Within DFT-PBEsol, scheelite-type zirconium germanate (-1% isotropic strain within the (001) plane) is found to have a mean electron effective mass of 0.87 m_e. indium selenoiodide [P3m1, No. 156] (fixed InSeBr cell) was studied in MS2, where its hole mass (harmonic mean over directions) equals 0.671 m_e. SC16 gallium arsenide [Pa-3, No. 205] (+2% uniaxial strain parallel to [110]) was studied in DFT-PBEsol, where its volume equals 21.0 Å³/atom. In experiments on unstrained GaAs (F-43m), the volume is 22.59 Å³/atom (diffraction). Within DFT-HSE06, Cu4In2Al2S6TeSe [P1, No. 1] (at 1 gigapascals) is found to have a lattice constant a of 6.732 Å, a lattice constant b of 6.794 Å, a lattice constant c of 7.836 Å, a density of 4.590 g/cm³, a mean distance to the nearest neighbour of 2.334 Å and a shortest distance from S to its first shell of neighbours of 2.261 Å. Within CHGNet 0.3.0 (machine-learned potential), an atomically thin sheet of HfZrS2Te2 (uniaxial strain of +1% in the sheet plane, transverse to the shortest primitive vector) (remark: without LO-TO splitting) is found to have a highest zone-center phonon frequency of 239 cm-1. Within DFT (LDA), NiCo2Ge2 [P4/mbm] is found to have a density of states within about 0.2 eV of the Fermi level of 0.695 states/eV per atom. CaAg2SnSe4 [I-42m, No. 121] was studied in EV93, where its mean electron effective mass equals 0.23 m_e. Ba3CdO4 [Cmmm] was studied in MACE-MPA-0 (machine-learned potential), where its shear modulus (Hill average) equals 25.92 GPa, its Young's modulus (Hill average) equals 65.87 GPa, its Poisson's ratio (Hill average) equals 0.271, its longitudinal speed of sound in a polycrystal equals 3.694 km/s, its transverse speed of sound in a polycrystal equals 2.072 km/s and its elastic Debye temperature equals 251.9 K. Within DFT-r2SCAN, ScLiAlSn [Pmmm] (on the lattice of ScAgAlSn) is found to have a bulk modulus of 61 GPa. Within AM05, Rh3AgCu2Al2 [Pmmm, No. 47] (+0.8% uniaxial strain parallel to [010]) is found to have a density of states within about 0.2 eV of the Fermi level of 0.371 states/eV per atom. PbO2 [Fm-3m] was studied in DFT (LDA), where its volume equals 12.7 Å³/atom. Experimentally, PbO2 (P42/mnm) has a volume of 13.88 Å³/atom (diffraction). 6R-tantalum diselenide (at 3 gigapascals) was studied in DFT (LDA), where its density of states within about 0.2 eV of the Fermi level equals 0.530 states/eV per atom.